Compound & Space group & Case & observed & Method & Remark & Result \\
\hline
Cu3Sn & P63/mmc & (0001) surface, 8.5 Å film & - & DFT (PBE) & doubtful: it includes the strain energy of another functional's geometry & surface energy 0.74 J m⁻² \\
monoclinic FeNi & C2 & - & Fe0.5Ni0.5 (alloy, Fm-3m): saturation moment per atom 1.69 μB (experimental value quoted from Swartzendruber et al.) & DFT (r2SCAN) & - & net magnetization 1.75 Bohr magnetons per atom \\
monoclinic Ta$_2$ZnO$_6$(001) surface & C2 & 5.8-Å-thick slab & bulk Ta2ZnO6 (Pbcn): band gap 4.36 eV & HSE06@PBE & - & calculated energy gap 5.50 eV \\
Al3PAsSb & Cm & (010) surface, 4.1 Å film & - & revPBE & - & ionization potential (IP) 5.32 eV \\
tetragonal ordered Ba$_{0.75}$Sr$_{0.25}$SnO$_3$ & P$\bar{4}$2m & - & - & DFT (PBE) & - & highest phonon frequency at q = 0 for the cell used in the calculation 695.0 cm^-1 \\
monoclinic AlAgSSe(010) surface & Cc & 4.2-Å-thick slab & - & DFT (PBE) & - & surface energy 0.27 J m⁻² \\
tetragonal Al$_4$CuAu(100) surface & I422 & 6.2-Å-thick slab & - & DFT (PBEsol) & - & surface energy 1.25 J m⁻² \\
TiSiC2 & P3m1 & Nb substituting for Ti (site 3 of 4), 1 in 12 & - & DFT (PBEsol) & - & energy of substitution 0.96 eV \\
ZrTe$_5$ & - & neutral missing Te atom (VTe) (next to 1 Te and 2 Zr) in a sheet, calculated in a cell of 36 atoms & - & DFT (PBE) & doubtful: the k-points may have missed a band edge, or a crossing of bands & ionization potential (IP) 4.64 eV \\
monoclinic MoNb$_2$TiN$_4$ & P2/m & neutral missing Mo atom (VMo), calculated in a cell of 32 atoms & - & DFT (PBEsol) & - & mean outward NN displacement Δr around the defect 0.077 Å; largest displacement of a host atom 0.153 Å \\
tetragonal ordered In$_{0.5}$Al$_{0.5}$MnGe & P4mm & - & - & MS2 & - & density of states within about 0.4 eV of the Fermi energy 0.303 states/eV per atom; spin polarization near the Fermi level 1.96 %; largest atomic spin magnetic moment 1.978 Bohr magnetons \\
Ag & Fm-3m & - & bulk modulus 100.7 GPa (298 K, isothermal) & DFT (r2SCAN) & - & K$_0$ 104 GPa \\
orthorhombic Ga$_2$InAs$_3$(010) surface & Imm2 & 12.2-Å-thick slab & - & DFT (PBE) & - & CBM depth below vacuum 4.27 eV \\
orthorhombic ordered Sc$_{0.5}$In$_{0.5}$N & Pmn2$_1$ & neutral In antisite on the Sc site (InSc), calculated in a cell of 32 atoms & - & DFT (PBEsol) & - & calculated largest energy gap near the Fermi level 1.373 eV; calculated highest occupied to lowest unoccupied eigenvalue gap 1.373 eV \\
orthorhombic WCu$_2$S$_2$Se$_2$ & Cmm2 & sheet, 1 ML & - & optB88-vdW & - & orientationally averaged effective hole mass (harmonic average) 0.519 m₀ \\
zinc-blende CdTe(110) surface & - & 7.0-Å-thick slab & bulk CdTe (F-43m): band gap 1.45 eV (298 K) & revPBE & - & calculated energy gap 1.62 eV \\